First-principles data

La2O5Ti [Pnma]
functional: DFT-HSE06
E_form: -3.54 eV atom⁻¹

inverse trirutile Cr2O6Te
functional: harmonic phonons in HSE06 (as a correction to r2SCAN's, with PBEsol+U's Born charges)
one-dimensional root-mean-square displacement of oxygen at 298 K (HSE06): 0.066 Å
phonon band centre ω_av of O at the HSE06 level: 511 cm-1

SrGa2O4 [P63], (10-12) surface
functional: DFT-r2SCAN
remark: may be polar
surface formation energy: 1.29 J m⁻²

Cu2ZnSiTe3S [Cm]
functional: Boltzmann equation in r2SCAN
fraction of the phonon thermal conductivity carried by interband tunneling at 300 K (r2SCAN BTE): 1.16 %
κ_L anisotropy (max/min) at 300 K from the r²SCAN phonon BTE: 1.15
lattice thermal conductivity along the least conductive direction at 300 K (BTE, r2SCAN): 5.59 W m-1 K-1
mean fractional phonon linewidth at T = 300 K from r²SCAN Boltzmann transport calculations: 1.71 %
orientation-averaged phonon thermal conductivity at 300 K from r²SCAN Boltzmann transport calculations: 6.03 W m-1 K-1

Sc2PbS [R3m]
functional: DFT-r2SCAN
shear modulus: 44 GPa
Young's modulus: 111 GPa

BaO5Zr2 [Cmcm]
functional: DFT-r2SCAN
crystal density: 5.44 g/cc
formation energy with respect to competing phases: 85 meV per atom
cohesive energy of the solid: 7.02 eV atom⁻¹

YbF2 [P42/mnm]
functional: DFT-HSE06
theoretical E_g (direct): 1.41 eV

CaO3Sn2 [Pnma]
functional: DFT-HSE06
theoretical band-gap energy: 1.61 eV

BGa3N4 [P1], spin-paired calculation
functional: DFT-r2SCAN
theoretical E_g (direct): 2.78 eV

cubic GaN
functional: Boltzmann equation in r2SCAN+rVV10
κ_L anisotropy (max/min) at 300 K from the r²SCAN phonon BTE: 1.00
lattice thermal conductivity along the least conductive direction at 300 K (BTE, r2SCAN): 234.01 W m-1 K-1
mean relative phonon linewidth at 300 K (dispersion-corrected r2SCAN): 0.1 %
orientation-averaged phonon thermal conductivity at 300 K from r²SCAN Boltzmann transport calculations: 234.01 W m-1 K-1
expt.: GaN (wurtzite, P63mc): thermal conductivity = 2.25 W/(cm K) (300 K)

O8SnTi3 [Cmmm]
functional: DFT-r2SCAN
crystal density: 4.99 g/cc
formation energy with respect to competing phases: 35 meV per atom
cohesive energy of the solid: 6.26 eV atom⁻¹

LaO4Sr [Cm]
functional: DFT-r2SCAN
compression modulus: 67 GPa

Br9Mo2Rb3 [P63/mmc]
functional: r2SCAN+U+rVV10
shear modulus: 5 GPa
Young's modulus: 12 GPa

KMo2O8Sc [P-3m1]
functional: DFT-r2SCAN
E_form: -2.58 eV atom⁻¹

CGaTa2 MAX phase [P63/mmc]
functional: r2SCAN, from the Fermi surface
average Drude plasma frequency: 4.98 eV

PbS2Ta [P63/mmc]
functional: DFT-r2SCAN
V/N: 21.9 Å³ per atom

Magnéli phase O17V9
functional: r2SCAN+U
remark: the magnetic order is undecided
magnetic moment per atom: 0.42 μ_B/atom

Ba2CaO15Sr2Ti5 [Amm2]
functional: DFT-HSE06
E_form: -3.24 eV atom⁻¹

Li2SiO3 [Cmc21]
functional: G₀W₀@r2SCAN, before the exciton
theoretical E_g (G0W0, no excitonic correction): 8.98 eV

AlInS4Zn [R3m]
functional: HSE06+D3
remark: relaxed again to a c axis 10% shorter than its try's, with a line 89% as strong at 300 cm⁻¹
HSE06 frequency of the most intense IR mode: 493 cm-1

AgBaZn [P63/mmc]
functional: DFT-r2SCAN
crystal density: 5.95 g/cc
formation energy with respect to competing phases: 19 meV per atom
cohesive energy of the solid: 2.38 eV atom⁻¹
electronic density of states at the Fermi level N(E_F): 0.70 per eV per atom

AsCa2I [R-3m]
functional: DFT-r2SCAN
V/N: 31.0 Å³ per atom
expt.: volume = 31.10 Å³/atom (diffraction)

Ba3GaGe3 [Imm2]
functional: DFT-r2SCAN
V/N: 30.8 Å³ per atom

InLiMgO3 [Imm2]
functional: DFT-HSE06
theoretical E_g (direct): 4.52 eV

GdNO4 [Aem2]
functional: DFT-HSE06
theoretical band-gap energy: 5.04 eV

AlHf4N3 [P63/mmc]
functional: DFT-r2SCAN
crystal density: 11.94 g/cc
formation energy with respect to competing phases: 21 meV per atom
cohesive energy of the solid: 6.97 eV atom⁻¹
electronic density of states at the Fermi level N(E_F): 0.23 per eV per atom

S4SnTl4 [P21/c]
functional: DFT-HSE06
V/N: 30.9 Å³ per atom
expt.: volume = 28.52 Å³/atom (293 K, diffraction)

Mg3Se4Zn [P-43m]
functional: DFT-r2SCAN
E_form: -1.30 eV atom⁻¹

HfSiO4 [I41/amd]
functional: DFT-r2SCAN
aa component of the lattice thermal conductivity tensor at 300 K (BTE with r2SCAN force constants): 19.34 W m-1 K-1
κ_lat,b (300 K, BTE, r2SCAN): 19.34 W m-1 K-1
c-axis lattice thermal conductivity at 300 K from the Boltzmann transport equation with r2SCAN: 22.25 W m-1 K-1
MFP below which phonons contribute 50% of κ_lat at 300 K (r²SCAN, BTE): 88.9 nm
average lattice thermal conductivity κ_L at 300 K without isotope scattering (Boltzmann transport equation, r2SCAN): 20.45 W m-1 K-1
four-phonon scattering rate of heat-carrying phonons normalized to their total rate at 300 K (Boltzmann equation, r2SCAN functional): 3.2 %
expt.: thermal conductivity = 11 W/(m K) (polycrystal, 295 K)

Ca2O7Ta2 [Fd-3m]
functional: DFT-HSE06
lattice thermal conductivity (LTC) along the highest-LTC direction, HSE06-BTE, 300 K: 3.02 W m-1 K-1

HfS3 [P21/m], temperature: 300, mass of: Hf, mass: 47.9
functional: Boltzmann equation in r2SCAN+rVV10, with Hf's mass set to 47.9
κ_l,avg (300 K, BTE, r2SCAN, mass of one element modified): 12.58 W m-1 K-1
maximum directional κ_L at 300 K from the r2SCAN phonon Boltzmann transport equation with one element's mass modified: 22.75 W m-1 K-1
κ_lat along the lowest-conductivity axis (T = 300 K, BTE, r²SCAN, mass of one atomic species changed): 2.00 W m-1 K-1
κ_L,max/κ_L,min at 300 K (r²SCAN, BTE, mass of one element modified): 11.36
orientationally averaged lattice thermal conductivity κ_l at 300 K with monoisotopic elements and mass substitution on one species (Peierls–Boltzmann equation, r2SCAN): 12.67 W m-1 K-1
mean phonon Γ/ω at 300 K (r2SCAN BTE, atomic mass of one species altered): 1.60 %

Au3GeY4 [Pmm2]
functional: DFT-r2SCAN
V/N: 23.8 Å³ per atom